compound  space group  system  functional  result  observed
Li2VCrO4  #12  -  HSE  net spin moment 0.00 μB/atom  -
ZrHfInC  P-6m2  on the lattice of ZrTiInC  GGA-PBEsol  N(E) within ~0.2 eV of E_F 0.268 states/eV per atom  -
CaZrPd4Bi2  #166  8 GPa  r²SCAN  N(E) within ~0.2 eV of E_F 0.241 states/eV per atom  -
TiO2 (titanium dioxide)  #225  in the ZrO2 lattice  RPBE  electron effective mass m* 0.98 m₀  unstrained TiO2 (anatase, I41/amd): electron mass = 1 m_e (smallest effective mass, slightly oxygen-deficient)
Hf8C5  R-3m  on the lattice of Ti8C5  PBEsol+SOC  N(E) within ~0.4 eV of E_F 0.384 states/eV per atom  -
CoNi3Ge2Si2  Pm  -  SevenNet-0 (machine-learned potential)  cell volume per atom 12.7 Å3/atom  -
HAlO2  #31  -  GGA-PBEsol  lowest zone-center optical phonon frequency (negative if imaginary) 275.4 cm⁻¹; average high-frequency dielectric constant 3.242; n_∞ (orientational average) 1.800  HAlO2 (boehmite, Cmcm): refractive index = 1.64 (at 589 nm, single listed index)
NaNb4O5F  #123  -1% (001) biaxial strain  GGA-PBEsol  N(E) within ~0.4 eV of E_F 0.238 states/eV per atom; elastic strain energy 4.605 meV/atom; half-trace of the in-plane stress tensor (compression negative) -5.473 GPa  -
Rb2TaNbO6  Pm  on the lattice of K2TaNbO6  PBE0@PBE  calculated E_g^dir 4.702 eV  -
SnS2  P63/mmc  -  PBE+D3(BJ)  cell volume per atom 22.1 Å3/atom  -
GeSi7  #25  -  PET-OMAD-S (machine-learned potential)  lowest zone-center optical phonon frequency (negative if imaginary) 100.0 cm⁻¹  -
CGeSi10  #8  -  GFN1-xTB (tight binding)  N(E) within ~0.4 eV of E_F 0.112 states/eV per atom  -
hexagonal tungsten disilicide  #180  -  B3LYP  calculated bandgap energy 0.89 eV  WSi2 (hexagonal, P6222): band gap = 0.4 eV (film, thermal gap from intrinsic region above 800 K, metastable phase, sheet resistivity vs temperature)
2H-WSSe  -  -2% (0001) biaxial strain  GW (G₀W₀@PBE)  calculated E_g^dir 2.347 eV  WSSe (alloy, P63/mmc): optical gap = 1.77 eV (1 layer, micro-photoluminescence peak)
In2NbSbO8  #8  -  r²SCAN  static ε_r 26.6  -
Ga2CO  #156  -  GGA-PBE  cell volume per atom 12.8 Å3/atom  -